Calculated properties

Compound & Symmetry & Case & measured & Functional & Remark & Result \\
\hline
BaSrTi₂O₆ & P4mm, #99 & (001)-plane biaxial strain: +3% & - & rSCAN & - & atomic volume 13 A^3/atom \\
ordered Ge₀.₂₅Si₀.₇₅ & Fmm2, #42 & [001] axis strained uniaxially by -0.5% & - & Tersoff (force field) & - & lowest optical-branch frequency at the BZ center (negative for an imaginary mode) 207.4 1/cm \\
dhcp Al & P6₃/mmc, #194 & - & Al (Fm-3m): volume = 16.41 Å³/atom (diffraction) & TPSS & - & atomic volume 16 A^3/atom \\
CaPbTi₂O₅Te & Amm2, #38 & - & - & SevenNet-l3i5 (machine-learned potential) & - & formation energy from the elements -2.3 eV per atom \\
La₂TiBiO₆ & P4/mmm, #123 & pressure: 5 GPa & - & PBEsol & - & DOS at the Fermi level 0.541 states/eV per atom \\
KSbO₂ & R3̄m, #166 & - & - & HSE06@PBE & - & calculated VBM–CBM gap 1.0 eV \\
Ir4CdAlB4 & C2/m & - & - & PBEsol & - & atomic volume 12 A^3/atom \\
BaAl₂SnO₆ & R32, #155 & - & - & PBE & - & atomic volume 11 A^3/atom \\
PdPt₂Te₃ & Cmc2₁, #36 & - & - & PBE & - & longest Pd–neighbour distance in the first coordination sphere 2.901 angstrom \\
LuAuGe & P6₃mc, #186 & [0001] axis strained uniaxially by +1% & - & optB88-vdW & doubtful & mean density of states in a window of roughly ±0.2 eV centred on EF 0.151 states/eV per atom \\
Ta3AlC2 & P63/mmc & -3% uniaxial strain along [0001] & - & LAK & - & mean density of states in a window of roughly ±0.4 eV centred on EF 0.191 states/eV per atom \\
La4MgOS6 & P63mc & on the lattice of La4MnOS6 & - & PET-OMat-S (machine-learned potential) & - & lowest optical-branch frequency at the BZ center (negative for an imaginary mode) 12.82 1/cm \\
AlB2-type ZrB₂ & P6/mmm, #191 & [112̄0] axis strained uniaxially by +2.4% & unstrained ZrB2 (P6/mmm): volume = 10.18 Å³/atom (diffraction) & r²SCAN & - & atomic volume 10 A^3/atom \\
NaAs & P212121 & at 2 GPa & - & PBEsol & doubtful: the cell may not be fully relaxed & b-axis length 6.027 angstrom; cell parameter along the c axis 10.21 angstrom \\
CdHgMn₂S₄ & P3m1, #156 & - & - & optB88-vdW & not the ground state & net spin moment 1.2 μB/atom \\
Ti₂Hf₃Nb₂C₇ & Imm2, #44 & (001)-plane biaxial strain: +0.75% & - & MACE-MPA-0 (machine-learned potential) & - & atomic volume 12 A^3/atom \\
MoRu3 & Imm2 & +1.5% uniaxial strain along [001], other dimensions held & - & LAK & - & mean density of states in a window of roughly ±0.2 eV centred on EF 0.821 states/eV per atom; mean carrier speed at the Fermi energy 5.044 10⁵ m/s \\
KLuTi₂O₆ & Amm2, #38 & - & - & MACE-MPA-0 (machine-learned potential) & without LO-TO splitting & highest Γ-point phonon frequency 773 1/cm \\
SrNi₂Ge₂ & I4/mmm, #139 & - & - & PBEsol & - & mean density of states in a window of roughly ±0.2 eV centred on EF 0.633 states/eV per atom \\
MgBr2 & Cmcm & on the lattice of MgCl2 & unstrained MgBr2 (P-3m1): band gap = 8.2 eV & r²SCAN & - & calculated VBM–CBM gap 3.6 eV \\
ordered Si₀.₅Ge₀.₁₂₅Sn₀.₃₇₅ & P2, #3 & - & - & PET-MAD-S 1.6 (machine-learned potential) & - & GH 34.76 GPa; Young's modulus (Voigt–Reuss–Hill average) 87.94 GPa; VRH Poisson's ratio 0.265; Vickers hardness HV from an empirical formula 5.249 GPa; longitudinal acoustic velocity (polycrystalline average) 4.974 km/s; vt (polycrystal) 2.813 km/s \\
rock-salt CoO & Fm-3m & - & volume = 9.68 Å³/atom (diffraction) & r²SCAN+rVV10 & not the ground state & atomic volume 9 A^3/atom \\
zinc-blende MnN & F-43m & +1% biaxial strain in the (110) plane & - & PET-OMat-S (machine-learned potential) & - & ΔE vs. the undeformed cell 1.440 meV/atom; average in-plane normal stress (+ tensile, − compressive) 2.218 GPa \\
Ga₂O₃ & P3̄m1, #164 & - & Ga2O3 (phase not stated): band gap = 4.6 eV (probably optical gap) & PBE & doubtful: it relaxed to a cell whose proportions differ from the given one's by over 8% & calculated VBM–CBM gap 2.6 eV \\
MgGeO₂ & Pm, #6 & - & - & r²SCAN & - & calculated VBM–CBM gap 1.6 eV \\
Mg2GaVP4 & I-4 & +2% biaxial strain in the (100) plane, other dimensions held & - & PBEsol & without LO-TO splitting & highest Γ-point phonon frequency 403 1/cm \\
BaSnPb₂O₆ & P4/mmm, #123 & - & - & MACE-MPA-0 (machine-learned potential) & - & lowest optical-branch frequency at the BZ center (negative for an imaginary mode) -222.2 1/cm \\
CdMg₆Se₂Te₅ & R3m, #160 & - & - & PBE & - & mass per unit volume 3.854 g/cm³; average nearest-neighbour interatomic distance 2.725 angstrom; cell parameter a 4.510 angstrom; cell parameter along the c axis 77.35 angstrom; average of the 4 shortest interatomic distances from the Mg site 2.754 angstrom \\
ScTaP₂ & P3̄m1, #164 & (0001)-plane biaxial strain: +2% & - & PET-MAD-S 1.6 (machine-learned potential) & - & ΔE vs. the undeformed cell 9.520 meV/atom; average in-plane normal stress (+ tensile, − compressive) 4.434 GPa \\
PbCdSSe & P6₃mc, #186 & [0001] axis strained uniaxially by -1.5% & - & PBE & - & mean lateral strain ε_lat 0.332 % \\
Cu₂S & Pn3̄m, #224 & (001)-plane biaxial strain: -3% & unstrained Cu2S (P21/c): band gap = 1.2 eV (indirect) & r²SCAN & - & calculated VBM–CBM gap 1.4 eV \\
Bi₂FeAlO₆ & R3, #146 & [0001], [112̄0] shear strain component = +3.38% & - & PBEsol & - & maximum spin magnetic moment on a single atom 3.948 μ_B; ΔE vs. the undeformed cell 2.058 meV/atom; τ 1.689 GPa \\